crystal & symmetry & case & theory & remark & calculated E_gap [eV] & measured \\
\hline
Rb3NaI8 & Cm & - & vdW-DF3-opt2 & - & 1.29 & - \\
ZnWN₂ & P6₃mc & - & DFT-PBEsol & - & 0.00 & - \\
Cu3Au-type PtCu₃ & - & uniaxially strained by +3% along [110] & hybrid DFT (HSE06) & - & 0.00 & unstrained PtCu3 (ordered L1_2, Pm-3m): band gap 0 eV (metallic, no gap) \\
Cu₂ZnSnSeTe₃ & Cm & +2% isotropic strain within the (001) plane & hybrid DFT (HSE06) & doubtful & 0.51 & - \\
PtO₂ & R3̄m & - & DD-RSH-CAM & - & 3.89 & PtO2 (P-3m1): band gap 1.3 eV (film, optical) \\
VPt₃ & Pm3̄m & uniaxially strained by +1.5% along [001] & HISS & - & 0.00 & - \\
GaZn2Ge & R3m & - & HISS & - & 0.00 & - \\
LiTlRuH₆ & P312 & - & hybrid DFT (HSE06) & - & 1.87 & - \\
NbWTiC₃ & Cm & - & BEEF-vdW & - & 0.00 & - \\
ZrSSe & P3m1 & +3% isotropic strain within the (0001) plane & HSE06+D3(BJ) & - & 1.52 & ZrSSe (P-3m1): band gap 1.46 eV (single crystal, n-type, approximate) \\
Ga₄Al₂P₃As₃ & P4̄m2 & uniaxially strained by +3% along [100] & hybrid DFT (HSE06) & - & 1.85 & - \\
Sr₂Fe₂OS₂Br₂ & I4/mmm & - & hybrid DFT (HSE06) & doubtful & 0.52 & - \\
Mg₂LiAlSe₄ & Cm & - & hybrid DFT (HSE06) & - & 2.87 & - \\
Pb₂AlTaO₆ & Fm3̄m & - & hybrid DFT (HSE06) & - & 3.78 & - \\
Y₂In₂BN₅ & R3̄m & - & HISS & - & 2.53 & - \\
Sb₃AlSe₂S₂Te₂ & Cm & - & M05-2X & - & 3.06 & - \\